Simulation summary

We ran SevenNet-l3i5 (machine-learned potential) on V₄CoAg (space group #123) and found that its formation energy from the elements is 0.12 eV/atom.
When AlGaPSb (space group #26) is calculated with DFT-HSE06, the mean bond length at the Ga site for 4-fold coordination is 2.536 angstrom.
When Rb₂SrSnTe₄ (space group #121) is calculated with PET-MAD-S 1.6 (machine-learned potential), the lowest zone-centre optic mode frequency (negative when imaginary) is 45.32 1/cm.
We ran optB86b-vdW on CaFePtSi₂ (space group #119) and found that its density of states N(E) averaged over approximately EF ± 0.2 eV is 0.431 states/eV per atom.
We ran DFT-PBEsol on As2O3 (space group P-421c) (remark: without LO-TO splitting) and found that its highest-frequency Γ mode without LO–TO splitting is 756 1/cm. Measurements on As2O3 (P21/c) find a highest zone-centre phonon of 814 cm⁻¹ (Raman).
When Ca₂ZnNi₂ (space group #71) ((100) in-plane biaxial strain of -0.8%) is calculated with DFT (LDA), the density of states N(E) averaged over approximately EF ± 0.2 eV is 0.512 states/eV per atom.
When CeFeGe₃ (space group #107) (uniaxial [001] strain of -1%) is calculated with EV93, the computed E_gap is 0.00 eV. Measurements on unstrained CeFeGe3 (BaNiSn3 type, I4mm) find a band gap of 0 eV (a metal, no gap).
When Ga2GeTe (space group I-42d) (+3% biaxial strain in the (001) plane) is calculated with DFT-HSE06, the computed E_gap is 0.62 eV.
We ran r²SCAN+D3(BJ)-ATM on Cs2AgAuCd2Se4 (space group C2/m) (remark: doubtful: it includes the strain energy of another functional's geometry) and found that its formation energy from the elements is -0.85 eV/atom.
When Nb2CuCS2 (space group P3m1) is calculated with SevenNet-0 (machine-learned potential) (remark: without LO-TO splitting), the highest-frequency Γ mode without LO–TO splitting is 439 1/cm.
We ran DFT-PBEsol on W3NbC4 (space group Cmm2) and found that its formation energy from the elements is -0.23 eV/atom.
When alpha-GeTe (space group R3m) (-1.6% biaxial strain in the (10-10) plane) is calculated with DFT-PBEsol (remark: doubtful: a label or description may not fit the structure that was computed), the lattice thermal conductivity perpendicular to the c axis at 300 K is 4.146 W/(m K) and the κL,c(300 K) is 4.831 W/(m K). In experiments on GeTe (rhombohedral, R3m), the thermal conductivity is 3.37 W/(m K) (polycrystal, 7.8e+20 carriers per cm³, 298 K, lattice part). In experiments on unstrained GeTe (R3m), the thermal conductivity is 5.9 W/(m K).
When MgCd4O5 (space group I4/m) (-2% biaxial strain in the (100) plane) is calculated with DFT-HSE06 (remark: without LO-TO splitting), the highest-frequency Γ mode without LO–TO splitting is 468 1/cm.
When GaAlBSb₃ (space group #20) is calculated with DFT (LDA), the conduction-band effective mass is 0.27 m0.
We ran PET-OMAD-S (machine-learned potential) on BaCaAuP (space group F-43m) and found that its lowest zone-centre optic mode frequency (negative when imaginary) is 71.59 1/cm, its average lattice thermal conductivity at 300 K is 0.769 W/(m K) and its mean phonon thermal conductivity κph at 300 K, excluding phonon-isotope scattering is 0.770 W/(m K).
We ran MS-B86bl on zinc blende CuO (uniaxial [110] strain of +1.2%) and found that its computed E_gap is 0.00 eV.
When IrGa (space group Pnma) is calculated with DFT-PBEsol, the volume is 14.7 Å3/atom. Experimentally, IrGa (Pm-3m) has a volume of 13.55 Å³/atom (diffraction).
We ran PET-OMat-S (machine-learned potential) on Hg2Cd3S5 (space group R3m) (on the lattice of Hg2Zn3S5) and found that its lowest zone-centre optic mode frequency (negative when imaginary) is 11.02 1/cm.
We ran AM05 on LuSbO₄ (space group #13) (remark: doubtful: it includes the strain energy of another functional's geometry) and found that its formation energy from the elements is -2.38 eV/atom.
We ran AM05 on Au4In7Cu (space group P-43m) and found that its volume is 22.3 Å3/atom.
We ran r²SCAN+D3(BJ)-ATM on Rb₂KTcO₄ (space group #82) (external pressure of 10 GPa) and found that its volume is 16.2 Å3/atom.
We ran DFT-r2SCAN on Cd₄SSe₃ (space group #6) and found that its lattice parameter a is 6.999 angstrom, its b-axis lattice constant is 4.294 angstrom, its lattice parameter c is 7.441 angstrom, its density is 5.336 g/cc, its average nearest-neighbor distance ⟨dNN⟩ is 2.601 angstrom and its interaxial angle β in the conventional cell is 90.02 deg.
We ran DFT-HSE06 on AgTlSiSe₄ (space group #82) and found that its computed Eg (direct) is 1.578 eV.
We ran DFT-r2SCAN on Sr₂BiSbO₆ (space group #148) and found that its hole eff. mass (directional harmonic avg.) is 1.059 m0.